* Li4VTe3O12 (#3): r²SCAN electron density of states mass 9.5 m_e, effective density of conduction states at 300 K 7.3e+20 per cm³, distance to the next conduction band of its spin 0.13 eV, hole mass 22 m_e, hole density of states mass 14 m_e, effective density of valence states at 300 K 1.3e+21 per cm³
* mullite-type GdMn2O5: r2SCAN+U volume 11.2 Å³/atom [measured: volume 11.14 Å³/atom (diffraction)]
* La8RhIn3 (#186): r²SCAN mean Bader charge (La) 0.95 e, mean Bader charge (Rh) -2.16 e, mean Bader charge (In) -1.82 e
* SrLaAu2 (#123): r²SCAN states at Fermi level with spin-orbit coupling 0.75 per eV per atom
* Rb2KCdH5 (I4/mcm): r²SCAN mean Bader charge (Rb) 0.78 e, mean Bader charge (K) 0.84 e, mean Bader charge (Cd) 0.49 e, mean Bader charge (H) -0.58 e
* ilmenite CdSnO3 (#148): r2SCAN shifted to the HSE06 gap refractive index at long wavelengths 1.99, electronic permittivity 3.97, refractive index at 589 nm 2.05, birefringence at long wavelengths 0.031, birefringence at 589 nm 0.028, Abbe number 21
* PbInTiI6 (P1): r2SCAN+U+rVV10 magnetisation 0.033 T
* LiHI (#12): r2SCAN shifted to the HSE06 gap + SOC refractive index at 589 nm (at 24° from c) 1.72, refractive index at 589 nm (along b) 1.74, refractive index at 589 nm (at 24° from a) 1.76
* Fe7Co (Im-3m): r²SCAN electrons per atom (filled shells, Fe 3d) 6.8, band centre from the Fermi level (filled shells, Fe 3d) -2.32 eV, electrons per atom (filled shells, Co 3d) 7.8, band centre from the Fermi level (filled shells, Co 3d) -2.47 eV
* Cs2BeBr4 (#62): r2SCAN+rVV10 shifted to the HSE06 gap refractive index at long wavelengths 1.73, electronic permittivity 3.00, refractive index at 589 nm 1.76, birefringence at long wavelengths 0.007, birefringence at 589 nm 0.007, Abbe number 41
* NiGe(BO3)2 (#148): r2SCAN+U shifted to the HSE06 gap refractive index at long wavelengths 1.82, electronic permittivity 3.32, refractive index at 589 nm 1.84, birefringence at long wavelengths 0.079, birefringence at 589 nm 0.083, Abbe number 61
* Tb3InN (Pm-3m): r²SCAN mean Bader charge (Tb) 1.37 e, mean Bader charge (In) -2.12 e, mean Bader charge (N) -1.97 e